Calculated properties

DFT (PBEsol) gives cubic antiperovskite CMgNi$_{3}$ a V/N of 10.7 Å³ per atom. DFT (r2SCAN) predicts that SrCrF6 [R-3] has a V/N of 12.3 Å³ per atom. In the lab, SrCrF6 (R-3m) shows a volume of 12.52 Å³/atom (diffraction). DFT (PBE) predicts that orthorhombic IrLa$_{3}$Si [Pmc2$_{1}$] has a net magnetic moment μ of 0.00 μB per atom. DFT (r2SCAN) predicts that tetragonal Co$_{4}$LiMnSi$_{2}$ [I4$_{1}$/amd] has a maximum local magnetic moment of 3.00 μ_B, a spontaneous magnetization of 0.69 T, a magnitude of the spin polarization at the Fermi level of 38 % and a lowest energy among non-FM spin configurations, referenced to FM of 46 meV per magnetic atom. DFT (r2SCAN) gives orthorhombic BrH$_{2}$MgP [P222$_{1}$] a V/N of 22.6 Å³ per atom. r2SCAN+U gives monoclinic KO$_{5}$ScV$_{3}$ [Pm] a ρ of 4.58 g/cc. r2SCAN+U predicts that trigonal F$_{6}$Fe$_{2}$K [P-31c] has a V/N of 15.8 Å³ per atom. DFT (r2SCAN) gives anti-K2NiF4-type As$_{2}$Ca$_{4}$O (spin polarisation off) a shear modulus G of 46 GPa and a Young modulus of 111 GPa. DFT (r2SCAN) gives MnAu2 [I4/mmm] a V/N of 16.7 Å³ per atom. r2SCAN+rVV10 gives trigonal cesium antimony bromide [P-3m1] a ρ of 4.40 g/cc, an energy relative to the most stable decomposition products of -34 meV/atom and an atomization energy per atom of 2.87 eV per atom. DFT (r2SCAN) gives V4W3 [I4/mmm] a formation enthalpy of -0.06 eV per atom. an optimally tuned hybrid with spin-orbit coupling gives defect chalcopyrite cadmium gallium telluride a calculated bandgap of 1.94 eV.